Simulation summary

According to DFT (PBEsol), In3GaN4 [P3m1] (+1% biaxial strain in the (0001) plane) has an energy relative to the unstrained cell of 2.208 meV/atom and a mean in-plane stress, positive in tension of 2.564 GPa.
According to PBE+U, rhombohedral Fe2BiAlO6 [R3, No. 146] (on the lattice of TiBiFe2O6) has a net moment of 0.00 μB/atom.
According to r2SCAN meta-GGA, PbZrO3 [Cmcm] has a theoretical band gap of 2.54 eV.
At the SCAN level, TiSb [F-43m] shows a density of states within about 0.2 eV of the Fermi level of 1.236 states/eV per atom and a mean Fermi velocity of 2.365 10⁵ m/s.
At the MACE-MPA-0 (machine-learned potential) level, tetragonal NiPdCo [I4mm, No. 107] shows an energy of formation of 0.03 eV/atom.
According to vdW-DF-cx, WMoP2As2 [Cm] (-1% uniaxial strain along [001]) has a volume of 16.0 Å³/atom.
According to vdW-DF-cx, hexagonal ordered Ga0.25Sc0.75N [P-6m2, No. 187] has a theoretical smallest direct gap of 1.221 eV.
At the PET-OMat-S (machine-learned potential) level, body-centered cubic Pb shows a volume of 31.6 Å³/atom. In experiments on Pb (Fm-3m), the volume is 30.33 Å³/atom (diffraction).
According to r2SCAN meta-GGA, cubic TaNa3Se4 [I-43m, No. 217] has a lowest optical phonon at the zone centre (negative if imaginary) of 58.48 cm⁻¹.
At the HSE06@PBE level, tetragonal Hf4PbSrBa2O12 [I4/mmm, No. 139] (-2.4% uniaxial strain along [100]) shows a theoretical band gap of 5.34 eV.
According to DFT (PBEsol), monoclinic Al2ScYO6 [P21/c, No. 14] (at 7.5 GPa) has a lattice constant a of 5.144 Å, a lattice constant b of 5.154 Å, a lattice constant c of 9.513 Å, a density of 4.368 g/cm³, a mean distance to the nearest neighbour of 1.831 Å and a shortest distance from O to its first shell of neighbours of 1.746 Å.
At the PET-OMAD-S (machine-learned potential) level, cubic PbCsF3 (+1.5% biaxial strain in the (001) plane) shows a volume of 22.9 Å³/atom. In experiments on unstrained PbCsF3 (Pm-3m), the volume is 21.77 Å³/atom (diffraction).
At the PBE+U level, orthorhombic CrAgSiO4 [Pnma, No. 62] shows an energy of formation of -2.16 eV/atom.
According to PBE0@PBE, cubic ordered Si0.25Ge0.75C [P-43m, No. 215] (+2% uniaxial strain along [001], other dimensions held) has a theoretical smallest direct gap of 3.022 eV.
At the DFT (PBE) level, τ-boride Ni21Ta2B6 shows an energy of formation of -0.33 eV/atom.
At the HSE06@PBE level, monoclinic ZrS3 [P21/m, No. 11] (+1% biaxial strain in the (001) plane) shows a theoretical smallest direct gap of 2.233 eV. In the lab, unstrained ZrS3 (ZrSe3 type, P21/m) shows a smallest direct gap of 2.57 eV (single crystal, E perpendicular to b, optical absorption).
At the PET-OMAD-S+D3(BJ) (machine-learned potential) level, hexagonal GaBNP [P-6m2, No. 187] shows an energy of formation of -0.06 eV/atom.
At the DFT (PBEsol) level, trigonal TaSi2C3 [P3m1, No. 156] (-0.8% biaxial strain in the (0001) plane) shows a density of states within about 0.4 eV of the Fermi level of 0.217 states/eV per atom, an energy relative to the unstrained cell of 2.196 meV/atom and a mean in-plane stress, positive in tension of -3.725 GPa.
At the PET-OMAD-S (machine-learned potential) level, orthorhombic TiHfGe2Si2 [F222, No. 22] (+1.2% biaxial strain in the (001) plane) shows a volume of 16.0 Å³/atom.
At the SevenNet-0 (machine-learned potential) level, hexagonal Os2Zr [P63/mmc, No. 194] shows a volume of 17.1 Å³/atom. In experiments on it, the volume is 16.57 Å³/atom (diffraction).
According to PET-OMAD-S (machine-learned potential), tetragonal Pb3S2Se [I4/mmm, No. 139] has a lowest optical phonon at the zone centre (negative if imaginary) of 25.29 cm⁻¹.
At the DFT (PBE) level, orthorhombic AlGaIn2As4 [Pmm2, No. 25] (+1% biaxial strain in the (100) plane) shows a longest distance from In to its first shell of neighbours of 2.669 Å and a strain normal to the (100) plane of -0.619 %.
At the DFT-LDA level, In4Al2N4AsP [Cm] shows an energy of formation of -0.37 eV/atom.
According to GLLB-SC, a two-dimensional crystal of Bi2Sb4Se6Te3 (-2.4% biaxial strain in its plane) has a mean electron mass of 0.13 m_e.